NiPd<sub>3</sub>Mn<sub>2</sub> (space group C2/m), -1.6% strain applied along the [010] axis by PBEsol -> net spin moment 1.5 μ_B/atom
Al<sub>9</sub>NiMoTa (space group R3) by EAM (force field) (remark: doubtful: it relaxed to a cell whose proportions differ from the given one's by over 8%) -> lowest q = 0 optical phonon frequency ν<sub>opt</sub> (minus sign if imaginary) 49.75 cm^-1
Ni<sub>2</sub>AgCu<sub>5</sub> (space group I4/mmm) by PBEsol -> incompressibility 173 GPa
Rb2AgYF6 (space group Fm-3m), on the lattice of Rb2KYF6 by HSE06 -> computed min. direct gap 5.212 eV, median photon energy of the optical transitions 15.83 eV
FeCuS<sub>2</sub> (space group P-4m2) by LDA (remark: doubtful) -> computed energy gap 0.0 eV; vs experiment: FeCuS2 (chalcopyrite, I-42d): band gap = 0.53 eV
Al<sub>4</sub>Au<sub>4</sub>PdNi<sub>3</sub>Pt<sub>4</sub> (space group I4mm) by LDA -> DOS within ~0.4 eV of E<sub>F</sub> 0.361 states/eV per atom
Al<sub>7</sub>Co<sub>2</sub>Mn<sub>2</sub> (space group C2/m) by PBEsol -> mean atomic volume 13 Å^3/atom
ordered CuBTe<sub>0.25</sub>S<sub>0.25</sub>Se<sub>1.5</sub> (space group P1) by r2SCAN -> conduction-band effective mass 0.40 m0
Mn<sub>5</sub>Li<sub>6</sub>SbO<sub>12</sub> (space group C2/m) by PBE+U -> mean atomic volume 11 Å^3/atom
Zn<sub>4</sub>Co<sub>3</sub>Fe (space group P4/mmm) by r2SCAN -> DOS within ~0.2 eV of E<sub>F</sub> 0.401 states/eV per atom, spin polarization near the Fermi level -32.73 %, highest spin moment of any atom 2.648 μB
Pd<sub>3</sub>V (space group Pm-3m), +1.5% strain applied along the [001] axis by r2SCAN -> mean atomic volume 15 Å^3/atom; vs experiment: unstrained Pd3V (I4/mmm): volume = 14.34 Å³/atom (diffraction)
Mg5Se4Te (space group I4/mmm) by r2SCAN -> conduction-band effective mass 0.34 m0